1. trigonal Sn$_{4}$AuPd$_{6}$Ag (P$\bar{3}$m1), neutral vacancy on the Sn sublattice (next to 3 Au and 8 Pd), 36 atoms per supercell: PBE N(E) within ~0.4 eV of E$_{F}$ 0.433 states/eV per atom
2. chalcopyrite InAgSe$_{2}$, (1 1 0) surface plane, 4.3 Å thin film: r2SCAN ionization potential (IP) 6.13 eV
3. hexagonal Co$_{3}$Ti$_{3}$GeSi$_{2}$ (P$\bar{6}$2m): PBEsol unit-cell edge length a 5.976 Å, lattice parameter c 3.734 Å, crystal density 6.458 g/cm³, average nearest-neighbor distance ⟨d$_{NN}$⟩ 2.394 Å, avg. distance from Co to its 12 NNs 2.630 Å
4. NbMoCN (R3m), O substituting for N, 14.3% O: PBE unit-cell edge length a 3.133 Å, lattice parameter c 15.41 Å, average distance from the dopant site to its 6 nearest neighbors 2.402 Å, volume change per atom 0.455 %
5. BN (P-6m2): HSE03 (remark: doubtful: the step to a band edge, which was taken from another method's bands, may not hold here) theoretical bandgap 5.44 eV; vs experiment: optical gap = 6.04 eV (deep-UV cryogenic micro-photoluminescence of the exciton)
6. hexagonal WN (P6$_{3}$/mmc), neutral vacancy on the N sublattice, W-rich limit, 32-atom supercell: PBEsol E$_{form}$ 0.65 eV
7. 2H-WSe$_{2}$, neutral vacancy on the W sublattice, 24 atoms per supercell: LDA (remark: doubtful) total magnetization of the cell 0.003 μB
8. CrB-type NiB: PBE (remark: doubtful: it includes the strain energy of another functional's geometry) formation energy -0.24 eV per atom; vs experiment: formation enthalpy = -0.2384 eV/atom (quoted from thermochemical reference data)
9. Zr2Si2SO7 (Cm): r2SCAN average electron effective mass 1.86 m₀
10. ReRu (R-3m): vdW-DF-C09 N(E) within ~0.2 eV of E$_{F}$ 0.984 states/eV per atom, average Fermi velocity 5.677 10⁵ m/s
11. trigonal Al$_{2}$InP$_{3}$ (P3m1), Pb-on-Al substitution (site 2 of 2), 1 out of 8: PBE (remark: doubtful: the moment doesn't fit the electron count, so bands are partly filled on this k-mesh) total magnetization of the cell 0.554 μB, largest single-site spin moment (m$_{max}$) 0.074 μB
12. shcherbinaite (V$_{2}$O$_{5}$), (0 1 0) surface plane, 11.5 Å thin film: HSE06 theoretical bandgap 2.58 eV; vs experiment: bulk V2O5 (Pmmn): band gap = 2.24 eV (single crystal)
13. rhombohedral GdNa$_{3}$Br$_{6}$ (R3), neutral vacancy on the Na sublattice (site 3 of 3), 30 atoms per supercell: PBE mean outward NN displacement Δr around the defect 0.106 Å, maximum atomic displacement in the host lattice 0.115 Å
14. rhombohedral CdPb$_{3}$Te$_{4}$ (R$\bar{3}$m): LDA theoretical energy gap between occupied and unoccupied states 0.187 eV
15. antifluorite Be$_{2}$B: PET-OMat-S (machine-learned potential) formation energy 0.05 eV per atom; vs experiment: formation enthalpy = -0.241 eV/atom (298 K)
16. Bi3SbSe6, neutral Bi vacancy (site 2 of 3) in a sheet, 20-atom cell: PBE+D3(BJ) (remark: doubtful: the moment doesn't fit the electron count, so bands are partly filled on this k-mesh) total magnetization of the cell 0.779 μB, largest single-site spin moment (m$_{max}$) 0.131 μB